Calculated properties

With DFT (r2SCAN), we obtain for the (100) surface of Zr2AlSi2 (space group Immm) (3.9 Å film) a surface energy of 1.80 J/m². Calculations on a two-dimensional structure of Br2SeSr2 with r2SCAN+D3(BJ) yield an electron affinity of 3.07 eV. With r2SCAN+rVV10, we obtain for triclinic CaCrO7P2 (space group P-1, #2) (remark: not the ground state) a largest spin moment on one atom of 3.283 μB. Calculations on the (001) surface plane of monoclinic yttrium pentaphosphide (YP5) (space group P21/m, #11) (10.3 Å thick layer) with r2SCAN+rVV10 yield a work function of 3.99 eV. With PET-OMAD-S (machine-learned potential), we obtain for neutral Mg_{Al} in trigonal AlMg3Pt2Y3 (space group P31m, #157) (relative to the pure elements, supercell of 54 atoms) a formation energy of 0.84 eV. With mBEEF, we obtain for rhombohedral CdHg3SSe3 (space group R3m, #160) a formation energy of -0.32 eV per atom. Calculations on rhombohedral Rh4Ru (space group R-3m, #166) with hybrid DFT (HSE06) yield a calculated band gap of 0.00 eV. With mBEEF, we obtain for cubic Ge6Rh7Sc4 (space group Im-3m, #229) a density of states within about 0.4 eV of the Fermi level of 0.413 states/eV per atom. With BLYP, we obtain for Hg_{Al} in cubic AlAuTi (space group F-43m, #216) (substitution level 1/8) (remark: doubtful: the moment doesn't fit the electron count, so bands are partly filled on this k-mesh) a net spin moment of the cell of 0.735 μB and a largest spin moment on one atom of 0.183 μB. With HSE06+D3(BJ), we obtain for monoclinic Br6Cd2Sn (space group C2/m, #12) a calculated widest gap near the Fermi level of 2.990 eV and a calculated gap between filled and empty levels of 2.990 eV. Calculations on cubic FeGaMn6N2 (space group Fm-3m, #225) with PBEsol+DMFT yield a largest lasting moment of a d shell in the paramagnet of 2.979 μB and a largest instantaneous moment of a d shell of 3.298 μB. Calculations on a two-dimensional structure of orthorhombic Hf2SSe3 (space group Pmn21, #31) (3 monolayers) with optB88-vdW yield a calculated smallest direct gap of 0.588 eV. As measured, bulk Hf2SSe3 (alloy, P-3m1) has a band gap of 1.35 eV (300 K, optical absorption edge). With hybrid DFT (HSE06), we obtain for Nb_{Si} (6-fold site) in gamma-trisilicon tetranitride (space group Fd-3m, #227) (16.7% Nb doping) (remark: doubtful: a hybrid seldom loses a moment, so this one has probably kept a false state from its start) a calculated widest gap near the Fermi level of 1.376 eV, a calculated gap between filled and empty levels of 0.000 eV, a net spin moment of the cell of 0.111 μB and a largest spin moment on one atom of 0.082 μB. Experimentally, undoped Si3N4 (cubic spinel, Fd-3m) has a band gap of 4.8 eV (powder, soft X-ray absorption and emission spectroscopy). Calculations on tetragonal PbTa8 (space group I4/mmm, #139) with hybrid DFT (HSE06) yield a volume of 18.7 Å³ per atom. With HISS, we obtain for the (001) surface plane of scheelite-type lutetium(III) phosphate (13.7 Å thick layer) a calculated band gap of 7.67 eV. In experiments on bulk LuPO4 (I41/amd), the band gap is 8.27 eV (approximate value). With DFT (LDA), we obtain for the (010) surface plane of orthorhombic AlGeSc (space group Cmcm, #63) (19.6 Å thick layer) a density of states within about 0.2 eV of the Fermi level of 0.356 states/eV per atom. Calculations on tetragonal cadmium iron oxide (CdFe2O4) (space group I41/amd, #141) with PBEsol+SOC yield a largest spin moment on one atom of 3.740 μB and a largest orbital moment on one atom, in size of 0.033 μB. With N12, we obtain for O_{P} (site 2 of 6) in trigonal B5GaP6 (space group P3m1, #156) (5.56% O doping) a density of states within about 0.4 eV of the Fermi level of 0.088 states/eV per atom. Calculations on orthorhombic GeSi2SnZr6 (space group Amm2, #38) with MACE-MPA-0 (machine-learned potential) yield a bulk modulus of 118 GPa. Calculations on orthorhombic Fe4LiP4U (space group Cmmm, #65) with SevenNet-0 (machine-learned potential) yield a shear modulus (Hill average) of 50.39 GPa, a Young's modulus (Hill average) of 137.3 GPa, a highest zone-centre vibration of the computed cell of 422.8 cm⁻¹, an energy of mixing from UFe2P2 and LiFe2P2 in the I4/mmm structure of -15.70 meV/atom, a Poisson's ratio (Hill average) of 0.362 and a longitudinal speed of sound in a polycrystal of 5.597 km/s. With mBEEF, we obtain for rhombohedral Ba3O9Sc4 (space group R-3m, #166) (remark: doubtful: it includes the strain energy of another functional's geometry) a formation energy of -3.52 eV per atom. With DFT (r2SCAN), we obtain for tetragonal MgNa2Se4Sn (space group I-4, #82) a volume of 29.4 Å³ per atom. Calculations on Te substituting for S in AgCd2TlS4 (space group I-42m) (1 in 16) with DFT (r2SCAN) yield a substitution energy of 0.54 eV. With rev-vdW-DF2, we obtain for monoclinic Hf2Pt2Se10Zr (space group Cm, #8) (remark: doubtful: the gap is so narrow that the bands may be crossed or inverted) a calculated band gap of 0.11 eV. Calculations on the (010) surface plane of monoclinic As4Ga2In3Sb (space group Cm, #8) (6.4 Å thick layer) with DFT (r2SCAN) yield an ionization potential of 5.13 eV. Calculations on orthorhombic HLiNd2O3 (space group Immm, #71) with TASK yield a largest spin moment on one atom of 2.876 μB. With r2SCAN+D3(BJ)-ATM, we obtain for orthorhombic BaHfO6Ti2 (space group Pmn21, #31) a largest spin moment on one atom of 0.720 μB. With optB86b-vdW, we obtain for the (010) surface plane of orthorhombic CuSnZr (space group Pnma, #62) (8.6 Å thick layer) a work function of 4.34 eV. Calculations on rhombohedral BiMg2O6Y (space group R3, #146) with HISS yield a calculated gap between filled and empty levels of 4.155 eV. Calculations on CaH2PbO2Br2 (space group Cm) with GW (G0W0 from r2SCAN) yield a calculated widest gap near the Fermi level of 4.800 eV and a calculated gap between filled and empty levels of 4.800 eV. Calculations on O_{N} (site 4 of 5) in monoclinic AsGa3In3N5 (space group Cm, #8) (substitution level 1/15) with DFT (PBEsol) (remark: doubtful) yield a substitution energy of -2.30 eV. With hybrid DFT (HSE06), we obtain for neutral Cd_{Hg} in tetragonal Cd2HgTe4Zn (space group P-42m, #111) (supercell size: 32 atoms) a mean outward shift of the defect site's first shell of neighbours of -0.002 Å and a largest shift of a host atom of 0.002 Å.